CrO(OH) (Pmn21): theory against experiment

Volume
- calculated, DFT (PBE): 7.92 Å³/atom
- calculated, r2SCAN+U+rVV10: 7.75 Å³/atom
- calculated, DFT (PBEsol): 7.55 Å³/atom
- calculated, HSE06 hybrid DFT: 7.77 Å³/atom
- calculated, r2SCAN+U: 7.82 Å³/atom
- calculated, r2SCAN+rVV10: 7.71 Å³/atom
- calculated, r2SCAN meta-GGA: 7.78 Å³/atom
- experiment: 7.70 Å³/atom (diffraction)

Bulk modulus
- calculated, r2SCAN+U: 182 GPa
- calculated, DFT (PBE): 162 GPa
- calculated, r2SCAN meta-GGA: 182 GPa
- experiment: 191 GPa (300 K, synchrotron X-ray diffraction to 6.2 GPa)

Thermal expansion at 300 K
- calculated, a learned potential, quasi-harmonic to first order, on a structure that the potential relaxed and DFT didn't: 5.8 10⁻⁶/K
- experiment: 11 10⁻⁶/K (300 to 700 K, synchrotron X-ray diffraction)